evGW0@r²SCAN predicts that 1T-ZrS2 in P-3m1 has a theoretical band gap of 1.90 eV. Experimentally, ZrS2 (P-3m1) has a band gap of 1.68 eV (1T octahedral layered). r²SCAN-L gives TaIrPtZn in I-4m2 a theoretical band gap of 0.00 eV. HSE06 predicts that chalcopyrite MgSiAs2 has a theoretical band gap of 1.84 eV. In experiments on MgSiAs2 (I-42d), the band gap is 1.83 eV. r²SCANh gives SrAgO2 in C2/m a theoretical band gap of 1.54 eV. HSE12s+SOC predicts that monoclinic Al2CuSe3I in Cm (P = 2 GPa) has a theoretical band gap of 2.57 eV. HISS gives trigonal Bi2MnO6 in P-31m (remark: not the ground state; doubtful) a theoretical band gap of 1.55 eV. r2SCAN predicts that monoclinic Al2GaN2Sb in Cm has a theoretical band gap of 0.00 eV. HSE03 gives trigonal Zn3Pd2 in P-3m1 a theoretical band gap of 0.00 eV. r²SCAN+rVV10 predicts that orthorhombic RuHf3N4 in Cmmm (cell parameters taken from Hf3TiN4) has a theoretical band gap of 0.00 eV. PBE0 gives rhombohedral GaAl2Lu2N5 in R-3m ([1-100] axis strained uniaxially by -1.2%) a theoretical band gap of 2.84 eV. HSE06 gives trigonal Al2InN3 in P3m1 ((10-10) plane strained biaxially by +1.5%) a theoretical band gap of 1.96 eV. PBEsol+SOC gives YZrCu2 in Fm-3m a theoretical band gap of 0.00 eV. LDA gives SnSi9 in I-4 a theoretical band gap of 0.46 eV. N12 predicts that triclinic Tl4H4Te3Se in P1 has a theoretical band gap of 0.44 eV. DD-RSH-CAM predicts that BeCN2 in I-42d has a theoretical band gap of 7.35 eV. MS-PBEl gives rhombohedral ordered SnSi1.5Ge0.5C2 in R3m (P = 6 GPa) a theoretical band gap of 0.00 eV. HSE06 predicts that cristobalite-type PNO in I2_12_12_1 ((010) plane strained biaxially by +1%) has a theoretical band gap of 6.90 eV. PBEsol predicts that rhombohedral Pb4Mg3S7 in R-3m ([0001] axis strained uniaxially by +0.75%) has a theoretical band gap of 0.00 eV. HSE06 predicts that tetragonal SrMg2 in I4_1/amd has a theoretical band gap of 0.00 eV. LDA predicts that Ta2Nb2CN in P3m1 (+2% biaxial strain in the (0001) plane) has a theoretical band gap of 0.00 eV. GW (G0W0 from r²SCAN) gives Cd3Zn2STe4 in Cm a theoretical band gap of 1.75 eV. HSE06 gives rhombohedral Al2AgBa in R-3m a theoretical band gap of 0.00 eV. HSE06 gives AlB2-type HfB2 in P6/mmm (+2% uniaxial strain along [1-100]) a theoretical band gap of 0.00 eV. Experiment gives unstrained HfB2 (P6/mmm) a band gap of 0 eV (a metal, no gap). HSE12s+SOC gives MgV2O6 in C2/m a theoretical band gap of 4.67 eV.